MoAuAl in I4mm by PET-OMAD-S (machine-learned potential) => lowest optical phonon frequency at Γ (imaginary shown as negative) 90.83 1/cm
In3Au6Nb2Ta in Cmmm, orthorhombic by SOGGA => volume per atom 17.8 Å³/atom
ZnHfO3 in R-3 by SevenNet-l3i5 (machine-learned potential) (remark: without LO-TO splitting) => highest optical phonon frequency at Γ 634 1/cm
TlYGeI6 in P312, trigonal by SOGGA11-X => theoretical bandgap 5.00 eV
rhombohedral C3S, -3.6% (10-10) biaxial strain by r2SCAN => E_strain 23.08 meV/atom, half-trace of the in-plane stress tensor (compression negative) -7.901 GPa
CuPd2Cd in Fm-3m, cubic, at the lattice parameters of ZnPd2Cu by HSE06 => lowest optical phonon frequency at Γ (imaginary shown as negative) 179.5 1/cm
Zn4BeS3Te2 in R3m, rhombohedral by r²SCAN+D3(BJ) => volume per atom 21.7 Å³/atom
AlGaZnS4 in I-4, tetragonal by r2SCAN => lowest optical phonon frequency at Γ (imaginary shown as negative) 110.9 1/cm, directionally averaged lattice thermal conductivity κL at 300 K 13.44 W/mK, in-plane (⊥ c) lattice thermal conductivity at 300 K 12.13 W/mK, lattice thermal conductivity parallel to c (300 K) 16.04 W/mK, mean κ_lat of the monoisotopic crystal at T = 300 K 13.82 W/mK
CdSnS2 in P3m1, trigonal, at the lattice parameters of SnHgS2 by AM05 (remark: doubtful) => average Fermi velocity 3.514 10⁵ m/s
Zn2Cd2Se3Te in C2, monoclinic by Stillinger-Weber (force field) (remark: without LO-TO splitting) => highest optical phonon frequency at Γ 313 1/cm
Sn3Si3GeC3 in Cm by MACE-MPA-0 (machine-learned potential) (remark: doubtful: the cell and its end members may not have kept one structure) => energy of mixing ΔE_mix (reference states: Sn3Si4C3 and Sn3Ge4C3, both in space group Cm) 25.54 meV/atom
Sc2SiGeO7 in Cm, monoclinic by MACE-MPA-0 (machine-learned potential) => compression modulus 148 GPa
VFeF6 in R-3, +2% biaxial strain in the (0001) plane by rev-vdW-DF2+U => density of states within about 0.2 eV of the Fermi energy 0.626 states/eV per atom, spin polarization near the Fermi level -100 %, largest single-site spin moment (m_max) 4.252 μ_B
Mo2ReS5Te in Cm by LDA => ΔHf -0.82 eV per atom
ZrTiB4 in P6/mmm, hexagonal by mBEEF => volume per atom 9.3 Å³/atom
Cu3Au-type Ni3Mn, +1.6% (001) biaxial strain by r2SCAN => volume per atom 11.3 Å³/atom; vs experiment: unstrained Ni3Mn (Pm-3m): volume 11.60 Å³/atom (diffraction)
Bi2AuRuO6 in R3, rhombohedral by r2SCAN (remark: doubtful) => volume per atom 14.2 Å³/atom
Ni5CuAl6 in Immm, orthorhombic by PBEsol => density of states within about 0.4 eV of the Fermi energy 0.416 states/eV per atom, GH 77.29 GPa, Young's modulus (Voigt–Reuss–Hill average) 195.8 GPa, highest Γ-point phonon frequency of the simulation cell 397.7 1/cm, energy of mixing ΔE_mix (reference states: AlCu and AlNi, both in space group P6/mmm) -4.185 meV/atom, isotropic Poisson ratio (VRH) 0.267
Sn2PtFeNb2 in I-42d, tetragonal, +1.5% (100) biaxial strain by r²SCANh => theoretical direct band gap 1.341 eV, E_strain 7.922 meV/atom, half-trace of the in-plane stress tensor (compression negative) 4.454 GPa
PtNb in P4/mmm, tetragonal by PBEsol => intrinsic resistivity at 300 K 9.4 μΩ·cm
TaTiBa2O6 in P4/mmm, tetragonal by HSE06 (remark: doubtful: it includes the strain energy of another functional's geometry) => ΔHf -3.11 eV per atom
gadolinium sesquioxide in R-3c, rhombohedral by HSE06 => highest Γ-point phonon frequency of the simulation cell 571.6 1/cm, largest single-site spin moment (m_max) 6.930 μ_B
ZnMgO2 in R3m, rhombohedral, [11-20] axis strained uniaxially by -4.5% by r2SCAN => volume per atom 11.6 Å³/atom
ZnHgCdTe3 in Cm, monoclinic by PET-OMat-S (machine-learned potential) => compression modulus 36 GPa